{"compound": "TiZn", "space_group": "#123", "method": "WC", "DOS within ~0.2 eV of EF [states/eV per atom]": 1.083, "Fermi velocity averaged over the Fermi surface [10⁵ m/s]": 3.409, "Drude ħω_p (rms average over x, y and z) [eV]": 5.352, "ab-plane unscreened plasma frequency [eV]": 5.849, "c-axis Drude plasma frequency [eV]": 4.183, "directionally averaged resistivity–mean free path product [10⁻¹⁶ Ω m²]": 7.015}
{"compound": "SrAg₂Te₂", "space_group": "#164", "method": "PBEsol", "average electron effective mass [m_0]": 0.09}
{"compound": "ordered Ba₀.₅Sr₀.₅CuSb", "space_group": "#44", "method": "r2SCAN", "average distance from Sr to its 12 nearest neighbors [Å]": 3.495}
{"compound": "rutile-type zirconia", "method": "HSE06", "theoretical Eg [eV]": 5.22, "lab value": "ZrO2 (P21/c): band gap = 5.5 eV"}